Q: What does GLLB-SC give for a neutral Ge-on-Si antisite defect (Ge_Si) in rhombohedral ZrSnGeSi3N8 (space group R3m) (calculated in a cell of 28 atoms)?
A: The computed maximum gap around the Fermi energy is 2.286 eV and the computed gap between the highest occupied and lowest unoccupied levels is 2.286 eV.

Task: estimate the GGA-PBEsol result for Zn incorporated on the Al sublattice (Zn_Al) in tetragonal CaLaAlO4 (space group I4mm) (1 out of 5).
Answer: computed maximum gap around the Fermi energy 2.919 eV and computed gap between the highest occupied and lowest unoccupied levels 0.000 eV

In experiments on Ba2BiTaO6 (R-3), the band gap is 3.2 eV (film, 40 nm, optical absorption).
Q: What does GGA-PBE give for rhombohedral double perovskite Ba2BiTaO6?
A: The computed maximum gap around the Fermi energy is 2.584 eV and the computed gap between the highest occupied and lowest unoccupied levels is 2.584 eV.

Task: estimate the HSE06@PBE result for Ga substituting for Al in InAlSb2 (space group P3m1) (under -1% of biaxial strain in the (0001) plane, 1 in 9).
Answer: computed maximum gap around the Fermi energy 1.091 eV and computed gap between the highest occupied and lowest unoccupied levels 1.091 eV